Computed values

Q: What does r2SCAN meta-GGA give for Na3BSe3 (space group P63/m)?
A: The V/N is 25.6 A^3/atom.

Task: estimate the HSE06 hybrid DFT result for cubic barium sulfate.
Answer: V/N 16.4 A^3/atom
Experiment gives BaSO4 (Pnma) a volume of 14.44 Å³/atom (diffraction).